First-principles data

According to rev-vdW-DF2, TaVO₅ [P2₁/m] (ε_biax = +3.6% in the (001) plane, all other strains zero) has a calculated band gap Eg of 1.72 eV.
According to PET-OMat-S+D3(BJ) (machine-learned potential), Ba₂AgSi₃ [Fddd] (uniaxially strained by +2.4% along [001]) has a mean atomic volume of 26.3 Å3/atom. When unstrained Ba2AgSi3 (Fddd) is measured, the volume is 26.30 Å³/atom (diffraction).
According to GGA-PBE, NbP [I4₁md] (biaxial ε∥ = -2%, (001) plane) has a strain energy Es of 15.35 meV atom⁻¹ and a mean in-plane stress σ∥ (positive = tensile) of -7.377 GPa.
At the PBE+D3(BJ) level, PbSiPAs [R3m] shows a crystal density of 5.195 g/cm^3, a mean nearest-neighbour distance of 2.374 Å, a lattice parameter a of 3.840 Å, a unit cell dimension c of 25.62 Å and a mean distance d_avg of the 4 nearest atoms from the Si site of 2.385 Å.
According to LDA, ordered Ge₀.₂₅Si₀.₇₅ [R3m] (biaxial ε∥ = +1%, (0001) plane) has a strain energy Es of 2.678 meV atom⁻¹ and a mean in-plane stress σ∥ (positive = tensile) of 2.107 GPa.
According to HSE06@PBE, a 2D sheet of ordered In₀.₅Ga₀.₅S₀.₅Se₀.₅ (in-plane εxx = εyy = -0.75%) (remark: doubtful) has an electron affinity χ of 3.94 eV.
According to GGA-PBE, cubic SrZrO₃ has a softest optical mode frequency at q = 0 (negative if unstable) of -74.03 cm^-1, an average electronic part of the relative permittivity of 4.571, a directionally averaged long-wavelength refractive index of 2.138 and a birefringence (ne − no) of 0.000.
At the r²SCAN level, Cu4In3Sn [Pmm2] (-1.2% uniaxial strain along [001]) shows a largest Sn–ligand distance in the first coordination shell of 2.797 Å and an average Poisson strain of 0.454 %.
According to GGA-PBEsol, Zr₃Nb₂WN₆ [Cmmm] (cell parameters taken from Ti₃Nb₂WN₆) has an electronic density of states near the Fermi level (within about 0.4 eV) of 0.392 states/eV per atom.
At the GGA-PBEsol level, a sheet of AgBP2S6 shows an electron band mass of 0.68 m₀.
According to PBE+U, cryolite-type Na₃NiF₆ has a mean atomic volume of 12.7 Å3/atom. Experimentally, Na3NiF6 (P21/c) has a volume of 12.11 Å³/atom (diffraction).
According to GGA-PBEsol, Na₃ScAs₂ [Cmmm] (at 4 GPa) has a lattice parameter a of 8.233 Å, a unit cell dimension b of 10.79 Å, a unit cell dimension c of 3.501 Å, a crystal density of 2.816 g/cm^3, a mean nearest-neighbour distance of 2.669 Å and a minimum distance from Na to its nearest neighbors of 2.701 Å.
According to GFN1-xTB (tight binding), Si₇C [P4̄3m] (biaxial ε∥ = +0.8%, (111) plane) has an electronic density of states near the Fermi level (within about 0.2 eV) of 0.140 states/eV per atom, a strain energy Es of 1.597 meV atom⁻¹ and a mean in-plane stress σ∥ (positive = tensile) of 1.683 GPa.
According to LDA, R8 Si has a softest optical mode frequency at q = 0 (negative if unstable) of 123.1 cm^-1.
At the PET-OMAD-S (machine-learned potential) level, AuIn₂Sn₂ [I4mm] shows a softest optical mode frequency at q = 0 (negative if unstable) of 20.51 cm^-1.
At the SevenNet-l3i5 (machine-learned potential) level, BiYO₂Te [I4mm] shows a bulk modulus of 64 GPa.